At the OFR2 level, HfZrNbN3 (space group P6_3mc) shows a volume of 11 Å³ per atom.
At the PBEsol level, ordered GaP0.75As0.25 (space group Amm2) shows a volume of 21 Å³ per atom.
According to PBEsol, chalcopyrite MgSiN2 (space group I-42d) (+1% biaxial strain in the (001) plane) has a volume of 11 Å³ per atom.
At the LDA level, δ-Al3Ni2 (space group P-3m1) (-3% uniaxial strain along [11-20]) shows a volume of 13 Å³ per atom.
According to PBEsol, Cs4H4TeSSe2 (space group Cm) has a volume of 33 Å³ per atom.
At the r2SCAN-L level, ScCuSi (space group P63/mmc) (+0.8% biaxial strain in the (0001) plane) shows a volume of 16 Å³ per atom.
At the HSE12s level, MgZn8 (space group I4/mmm) shows a volume of 16 Å³ per atom.
At the PBEsol level, SrCu2O2 (space group I4_1/amd) (+2% strain applied along the [001] axis) shows a volume of 14 Å³ per atom.
At the PBEsol level, OsSi4Sb4 (space group P1) shows a volume of 23 Å³ per atom.
According to r²SCAN, Ti3FeAl4 (space group P4/mmm) has a volume of 15 Å³ per atom.
According to PBEsol, Mn2ZnGaGe2 (space group Cmcm) has a volume of 14 Å³ per atom.
According to PBEsol, Cs4Sn4BrCl11 (space group Pm) has a volume of 31 Å³ per atom.
According to LDA, SrOs2O6 (space group P-31m) ((0001)-plane biaxial strain: +1.5%) has a volume of 13 Å³ per atom.
At the PBEsol level, NiZn2Si (space group I-4m2) shows a volume of 12 Å³ per atom.
At the LAK level, Li2TlPO4 (space group I-42m) (-0.5% strain applied along the [100] axis) shows a volume of 13 Å³ per atom.
At the PET-OMAD-S (machine-learned potential) level, HgAg2SiS4 (space group I-42m) shows a volume of 22 Å³ per atom.
According to PET-MAD-S 1.6 (machine-learned potential), InGa2AlSb4 (space group Pmm2) has a volume of 31 Å³ per atom.
At the SevenNet-l3i5+D3(BJ) (machine-learned potential) level, rhombohedral dibismuth tritelluride (space group R-3m) (-1.5% strain applied along the [11-20] axis) shows a volume of 33 Å³ per atom. In experiments on unstrained Bi2Te3 (R-3m), the volume is 33.95 Å³/atom (diffraction).
At the BLYP level, V3Re5 (space group P4/mmm) shows a volume of 15 Å³ per atom.
At the HISS level, NbW2Mo3 (space group Amm2) shows a volume of 16 Å³ per atom.
At the MS-PBEl level, Mg2SeS (space group P4/nmm) (2 + 2 superlattice) shows a volume of 19 Å³ per atom.
According to PET-OMat-S (machine-learned potential), NiCuTe (space group F-43m) ((001)-plane biaxial strain: -2%) has a volume of 17 Å³ per atom.
According to r2SCAN+D3(BJ), Pt6CuSb (space group Fm-3m) has a volume of 15 Å³ per atom.
According to optB86b-vdW, Ti2CSn (space group R-3m) has a volume of 15 Å³ per atom.